Simulation summary

We ran r2SCAN+rVV10 on a Cl-for-Te substitution (next to 3 Pd) in PdHfTe4 (space group P-3m1) (1 of 16 replaced) and found that its density of states within about 0.4 eV of the Fermi level is 0.354 states/eV per atom.
We ran DFT-PBEsol on the neutral Li interstitial in Cr2ZrBa3O9 (space group P-3m1) (30-atom simulation cell) and found that its density of states within about 0.4 eV of the Fermi level is 0.322 states/eV per atom, its spin polarisation near the Fermi level is 98.91 %, its net spin moment of the cell is 9 μB and its largest spin moment on one atom is 1.916 μB.
We ran r2SCAN+D3(BJ)-ATM+SOC on a Hf-for-Ta substitution in Ta2Zr3C5 (space group C2/m) (1 of 6 replaced) and found that its density of states within about 0.4 eV of the Fermi level is 0.229 states/eV per atom.
When Zn substituting for Ge in Y2GeO5 (space group C2/c) (1 in 4) is calculated with DFT-HSE06, the calculated widest gap near the Fermi level is 3.380 eV, the calculated gap between filled and empty levels is 1.622 eV, the net spin moment of the cell is 2 μB and the largest spin moment on one atom is 0.664 μB.
When a Rh2NbCa(110) slab (space group P4/mmm) (8.9 Å thick film) is calculated with rev-vdW-DF2, the density of states within about 0.2 eV of the Fermi level is 0.851 states/eV per atom.
We ran DFT-r2SCAN on AlGa3N4 (space group R3m) and found that its volume is 11.1 Å³/atom.
When a Bi-for-Sr substitution in K2NiF4-type TiSr2O4 (1 of 10 replaced) is calculated with DFT-HSE06 (remark: doubtful: the k-mesh, or the interpolation on it, may be too coarse), the calculated widest gap near the Fermi level is 3.095 eV, the net spin moment of the cell is 0.500 μB and the largest spin moment on one atom is 0.181 μB. Experimentally, undoped TiSr2O4 (K2MgF4-type layered perovskite, I4/mmm) has a band gap of 3.46 eV (powder, diffuse reflectance spectroscopy).
We ran DFT-PBEsol on Co5AlPt2Ir4 (space group I4/mmm) (remark: doubtful) and found that its net magnetic moment is 0.56 μB/atom.